Within HSE06, barium carbodiimide in R3m, rhombohedral is found to have a computed min. direct gap of 4.43 eV.
alpha-PbO2-type tin(IV) oxide in Pbcn, orthorhombic was studied in HSE06, where its computed min. direct gap equals 3.21 eV. Experimentally, SnO2 (Pbcn) has a band gap of 3.74 eV (film, optical transmission).
CaPdTe in F$\bar{4}$3m, cubic was studied in r²SCAN+rVV10, where its computed min. direct gap equals 0.51 eV.
Within HSE06, sodium tellurate(VI) in Pbam, orthorhombic is found to have a computed min. direct gap of 3.47 eV.
Within HSE06, OsPdAs$_4$ in Fdd2, orthorhombic is found to have a computed min. direct gap of 0.79 eV.
Within HSE06, Rb$_2$Hg$_3$Sn$_2$F$_{12}$ in C2/m, monoclinic is found to have a computed min. direct gap of 3.46 eV.
cubic perovskite KCaH$_3$ was studied in HSE06+D3, where its computed min. direct gap equals 4.50 eV, its mass per unit volume equals 1.62 g/cm3 and its E$_{compound}$ − E$_{competing}$ phases equals 62 meV per atom.
Within HSE06, Li5BiO5 in C2/m is found to have a computed min. direct gap of 3.74 eV and a mass per unit volume of 4.69 g/cm3.
Within HSE06, Ba$_3$In$_2$WO$_9$ in P$\bar{3}$m1, trigonal is found to have a computed min. direct gap of 4.03 eV, a mass per unit volume of 7.46 g/cm3 and an E$_{compound}$ − E$_{competing}$ phases of 9 meV per atom.
phosphoryl nitride in P222$_1$, orthorhombic was studied in HSE06, where its computed min. direct gap equals 7.09 eV.
Within HSE06, Li$_2$TiWO$_6$ in R3, rhombohedral is found to have a computed min. direct gap of 4.54 eV and a computed E$_g$ (with SOC) of 4.38 eV.
Within HSE06, LiGeI$_3$ in R$\bar{3}$, rhombohedral is found to have a computed min. direct gap of 3.33 eV.
Within HSE06, tetragonal bismuthyl chloride is found to have a computed min. direct gap of 4.10 eV. Experimentally, it has a smallest direct gap of 3.5 eV (298 K, optical absorption).
CaLaGaO4 in Cmc21 was studied in HSE06, where its computed min. direct gap equals 5.43 eV.
AlGeS$_3$ in R$\bar{3}$, rhombohedral was studied in HSE06, where its computed min. direct gap equals 3.12 eV.
NaLi$_3$S$_2$ in Pmc2$_1$, orthorhombic was studied in HSE06, where its computed min. direct gap equals 4.67 eV.
AuBI$_4$ in P$\bar{4}$2c, tetragonal was studied in HSE06, where its computed min. direct gap equals 2.86 eV.
Within HSE06, TlHgBr$_3$ in Pnma, orthorhombic is found to have a computed min. direct gap of 2.92 eV.
Within HSE06, tetragonal thallium indium telluride is found to have a computed min. direct gap of 1.10 eV.
Within HSE06, HBO2 in R-3m is found to have a computed min. direct gap of 10.17 eV and a mass per unit volume of 3.35 g/cm3. In the lab, HBO2 (cubic, P-43n) shows a density of 2.486 g/cm³ (298 K).
Tl$_3$BS$_3$ in P2$_1$/m, monoclinic was studied in HSE06, where its computed min. direct gap equals 1.83 eV.
Ca$_2$ScSbO$_6$ in Fm$\bar{3}$m, cubic was studied in HSE06, where its computed min. direct gap equals 5.69 eV.
AgBe3AlS5 in P31m was studied in HSE06, where its computed min. direct gap equals 3.36 eV.
Within HSE06, aluminum orthoarsenate in Cmmm, orthorhombic is found to have a computed min. direct gap of 3.58 eV.